Simulation summary

Bi2OSe2, Va(Se)⁰ defect (4-fold site) in a sheet, 20-atom cell by PBE -> height between the outermost atoms 12.50 Å, mean outward shift of the defect site's first shell of neighbours 0.011 Å, largest shift of a host atom 0.805 Å
BaO2Sr (C2/m, monoclinic), Va(O)⁰ defect, under -3.6% of biaxial strain in the (11-20) plane ({110} on the underlying cubic axes), 36-atom cell by PBEsol (remark: doubtful: the moment doesn't fit the electron count, so bands are partly filled on this k-mesh) -> calculated widest gap near the Fermi level 1.497 eV, calculated gap between filled and empty levels 0.000 eV
BaGa5 (P6/mmm, hexagonal) by r²SCAN+D3(BJ) (remark: doubtful) -> density of states within about 0.4 eV of the Fermi level 0.417 states/eV per atom
Al2C3Hf5 (R-3m, rhombohedral), Nb(Hf) defect (site 3 of 3), 20% Nb by PBEsol -> lattice constant a 3.220 Å, lattice constant c 50.40 Å, mean distance from the doped site to its 3 nearest neighbours 2.208 Å, change in volume per atom -2.688 %
AlAs3GaIn(100) surface (Imm2, orthorhombic), 6.2 Å film by LDA -> electron affinity 4.9 eV
Bi2O2Se(101) surface (I4/mmm, tetragonal), 3.7 Å film by HSE06@PBE -> calculated band gap 2.4 eV
NbSe2 (P63/mmc, hexagonal), 2D form, 4 layers by PBE+D3(BJ) -> work function 5.6 eV [experimental value: NbSe2 (P63/mmc): work function = 5.9 eV]
Ti2Si3C5 (P3m1), Nb substituting for Ti (site 1 of 2), 25% Nb by r2SCAN (remark: doubtful: the moment doesn't fit the electron count, so bands are partly filled on this k-mesh) -> net spin moment of the cell 0.594 μB, largest spin moment on one atom 0.125 μB
C49-Si2Ti(001) surface, 12.5 Å film by PBE -> surface energy 1.5 J/m²
MoN(101) surface (I4/mmm, tetragonal), 11.0 Å film by LDA -> work function 4.8 eV [experimental value: MoN (phase not stated): work function = 5.33 eV (capacitor top electrode material)]
B2 RuSc(110) surface, 18.2 Å film by PBE -> mean distance to the nearest neighbour 2.746 Å, distance between the film's outermost nuclei 15.78 Å, shortest distance between two atoms 2.715 Å
Sb2SeTe2 (R-3m, rhombohedral) by PBE+D2 -> calculated band gap 0.2 eV [experimental value: Sb2SeTe2 (alloy, R-3m): band gap = 0.42 eV (98 K, FTIR)]
Fe3MnN (R-3m, rhombohedral) by PBEsol (remark: doubtful) -> net moment 1.9 μB per atom
BP (I-4m2, tetragonal), Va(P)⁰ defect, under +1.6% of biaxial strain in the (001) plane, 32-atom cell by r2SCAN -> calculated widest gap near the Fermi level 0.414 eV, calculated gap between filled and empty levels 0.000 eV [experimental value: undoped BP (F-43m): band gap = 2.0 eV (298 K)]
NiPtSi2 (Pmc21, orthorhombic), Va(Ni)⁰ defect, 32-atom cell, from the pure elements by r²SCAN+rVV10 -> defect formation energy 1.9 eV
O10SbTa3 (Pmm2, orthorhombic), F(O) defect (site 10 of 10), 5% F by PBEsol -> calculated widest gap near the Fermi level 0.938 eV, calculated gap between filled and empty levels 0.000 eV
NbMn (R-3m), (10-10) surface, 4.3 Å film by LDA (remark: doubtful: it includes the strain energy of another functional's geometry) -> surface energy 2.6 J/m²
PdPtSi2 (Cc, monoclinic), Ga(Si) defect (site 2 of 4), 12.5% Ga by WC -> density of states within about 0.4 eV of the Fermi level 0.251 states/eV per atom
LiO2Ti (I41/amd, tetragonal) by r2SCAN -> volume 9 Å³ per atom
InGa4As5 (R3m), (11-20) surface, 4.1 Å film by LDA -> ionization potential 5.3 eV
SrSnP (P4/nmm), (100) surface, 4.3 Å film by PBEsol -> calculated band gap 0.0 eV [experimental value: bulk SrSnP (P4/nmm): band gap = 0 eV (a metal, no gap)]
Cd4S3Se (P3m1, trigonal), Va(Cd)⁰ defect (site 1 of 4), 32-atom cell by PBE (remark: doubtful) -> net spin moment of the cell 0.202 μB, largest spin moment on one atom 0.069 μB
CN3NbTi3 (Cm, monoclinic) by MACE-MPA-0 (machine-learned potential) (remark: without LO-TO splitting) -> top optical phonon 637 cm⁻¹
GeO8SiZr2 (I-4, tetragonal), Va(Zr)⁰ defect (site 2 of 2), 24-atom cell, from the pure elements by PBE (remark: doubtful: it includes the strain energy of another functional's geometry) -> defect formation energy 16.2 eV